BiSbSeTe2 (C2/m), sheet, 1 layer / PBE+D3(BJ) / cleaving energy: 0.4 J/m^2
monoclinic PtSnSe4 (P2/m), isolated sheet, number of layers: 1 / optB88-vdW / calculated band-gap energy: 0.9 eV
orthorhombic ordered CoNiHf0.5Zr0.5Si2 (C222) / SCAN / net magnetic moment μ: 0.2 Bohr magnetons per atom
rhombohedral Al8C4S3O (R3m) / DFT-PBEsol / formation enthalpy: -0.6 eV/atom
orthorhombic TiO2 (Pnma), (001)-oriented surface, 13.5 Å thick / rSCAN / IP: 7.0 eV; vs experiment: TiO2 (P42/mnm): ionisation energy = 7.57 eV (single crystal, (001) face, UPS work function plus XPS valence-band edge)
cinnabar HgTe (P3121), (10-10)-oriented surface, 5.5 Å thick / PBEsol+D3(BJ) / IP: 4.2 eV; vs experiment: HgTe (F-43m): ionisation energy = 5.5 eV (photoelectric threshold)
rhombohedral ordered AgCl0.5Br0.5 (R-3m), -1.5% in-plane biaxial strain, (0001)-oriented (pseudocubic {111}) / DFT-PBEsol / calculated largest energy gap near the Fermi level: 0.840 eV / calculated electronic gap between occupied and empty levels: 0.840 eV
As (Cmce), sheet, 2 layers / rev-vdW-DF2 / cleaving energy: 0.5 J/m^2
rhombohedral ordered Ga0.5Al1.5O3 (R3), aluminum-site lead (Pb_Al) (site 2 of 3), sublattice concentration 1/12 / r2SCAN+rVV10 / cell spin magnetic moment: 1 μ_B / largest local spin magnetic moment μ_spin: 0.248 μ_B
trigonal Al2Ta3TiC2 (P3m1), neutral aluminum-on-tantalum antisite (Al_Ta) (site 1 of 3), cell size N_atoms = 32 / DFT-PBEsol / density of electronic states g(E) within roughly 0.4 eV on either side of the Fermi level: 0.331 states/eV per atom
PtPb4 (P4/nbm) / DFT-PBEsol / calculated band-gap energy: 0.0 eV; vs experiment: band gap = 0 eV (tetragonal, related to C16, a metal, no gap)
orthorhombic TiHfSnSr3O9 (Amm2) / DFT-r2SCAN / calculated band-gap energy: 3.3 eV